Simulation summary

With LDA, we obtain for InBPAs [R3m] a Voigt–Reuss–Hill shear modulus of 49.00 GPa, a Young's modulus (Voigt–Reuss–Hill average) of 123.7 GPa, a C11 of 137.4 GPa, a C12 of 49.05 GPa, a C13 of 49.65 GPa and a C33 of 227.2 GPa.
With B3LYP, we obtain for PbSnO3 [Amm2] a theoretical band gap of 3.17 eV. Experimentally, PbSnO3 (Fd-3m) has a band gap of 2.8 eV (powder, UV-vis diffuse reflectance).
With PBEsol, we obtain for CoCu [C2/m] a mean atomic volume of 10.9 Å³/atom.
Calculations on ordered LiTa0.5Nb0.5O3 [R3] with r2SCAN (remark: doubtful: it includes the strain energy of another functional's geometry) yield a formation enthalpy of -2.84 eV per atom.
Calculations on Al2MnB6 [R-3m] with MACE-MPA-0 (machine-learned potential) yield a formation enthalpy of -0.11 eV per atom.
With WC, we obtain for Co2CaO4 [Fd-3m] a theoretical band gap of 0.96 eV.
Calculations on SnSi3O8 [C2/m] with GLLB-SC yield a theoretical band gap of 6.28 eV.
With PBEsol, we obtain for TaAlCr2Se6 [R3] a density of electronic states g(E) within roughly 0.2 eV on either side of the Fermi level of 0.366 states/eV per atom, a degree of spin polarisation around E_F of -10.26 % and a highest spin magnetic moment among all atomic sites of 2.707 Bohr magnetons.
With PBE, we obtain for NbVO4 [Pmmm] (+1.5% biaxial strain in the (001) plane) a cell parameter a of 3.021 angstrom, a length of lattice vector b of 6.790 angstrom, a c lattice constant of 6.683 angstrom, a calculated density of 5.036 g/cm^3, a mean nearest-neighbour (NN) spacing of 2.004 angstrom and a minimum first-shell distance around O of 1.989 angstrom.
Calculations on hexagonal-diamond Ge [P6_3/mmc] (-3% biaxial strain in the (0001) plane) with GFN1-xTB (tight binding) yield a strain energy E_s of 21.60 meV/atom and an average of the two in-plane principal stresses (tension taken as positive) of -4.923 GPa.
Calculations on Hf3Ge3N8 [R3] with vdW-DF-C09 yield a formation enthalpy of -0.96 eV per atom.
Calculations on WC-type MoP (-3% biaxial strain in the (0001) plane) with WC yield a density of electronic states g(E) within roughly 0.2 eV on either side of the Fermi level of 0.347 states/eV per atom, a Fermi-surface average of v_F of 6.890 10⁵ m/s, a strain energy E_s of 33.19 meV/atom and an average of the two in-plane principal stresses (tension taken as positive) of -12.66 GPa.